Computed values

At the r²SCAN level, In3W5O15 (P4/mbm) shows a lowest plasma energy ħω_p over all polarisations of 3.12 eV, a plasma frequency anisotropy ωp,mid/ωp,max along the principal axes of 0.66, a total solar absorptance of a smooth, flat surface of 61 %, a visible light transmittance of a film 10 nm thick of 79 %, a plasmonic quality factor −ε1/ε2 at 633 nm of 0.00 and a R at 633 nm of 11 %.

At the r2SCAN+D4 level, Bi2YSe4 (R-3m) shows a free-carrier plasma frequency along the direction where it is highest of 2.77 eV, a ρλ product of 32.4 10⁻¹⁶ Ω m², a (ρλ)_min (best transport axis) of 24.8 10⁻¹⁶ Ω m² and a resistivity–mean free path product along the least favorable axis of 83.9 10⁻¹⁶ Ω m².

At the r2SCAN+rVV10 level, HfTb3S6 (P21/m) shows a crystal density of 6.88 g/cm³, a decomposition energy (negative if stable) of 42 meV per atom and a D(EF) of 0.26 per eV per atom.

At the r²SCAN level, AuLa2LiO6 (P21/c) shows a formation energy from the elements of -2.3 eV atom⁻¹.

At the HSE level, SbAs3O6 (P4332) shows a total magnetic moment per atom of 0.0 Bohr magnetons per atom.

According to r²SCAN, HgSrK2SbAs (Pmc21) has a shear modulus of 15 GPa and an E-modulus of 36 GPa.

According to r2SCAN+U, VO (Pmmn) (temperature: 300) (remark: without scattering by spins) has a r2SCAN+U Boltzmann-transport lattice thermal conductivity κl along the highest-κ direction at 300 K of 70.05 W/m-K, an orientation-averaged κph at 300 K with all elements monoisotopic (Boltzmann transport, r2SCAN with a Hubbard U correction) of 59.83 W/m-K, a lattice thermal conductivity along the a axis at 300 K from the Boltzmann transport equation with r2SCAN+U of 70.05 W/m-K, a r2SCAN+U phonon thermal conductivity in the b direction at 300 K from the Boltzmann transport equation of 57.48 W/m-K and a κph ∥ c (300 K, BTE, r2SCAN with Hubbard U) of 51.84 W/m-K.

According to r²SCAN, the (11-22) facet of PdPo (P63/mmc) has a vacuum work function of 4.4 eV.

According to HSEsol, Be3Zn4MgTe8 (P-4) has a crystal density of 5.30 g/cm³ and a decomposition energy (negative if stable) of 26 meV per atom.

At the r²SCAN level, MgLi2B4 (R-3m) shows a crystal density of 1.75 g/cm³, a decomposition energy (negative if stable) of 50 meV per atom and a D(EF) of 0.20 per eV per atom.

In the lab, In2Se3 (R-3m) shows a volume of 27.85 Å³/atom (diffraction). At the r²SCAN level, In2Se3 (P63mc) shows a volume per atom of 27 Å3/atom.

At the r²SCAN level, ZnCu2GeTe4 (I-42m) shows a formation energy from the elements of -0.2 eV atom⁻¹.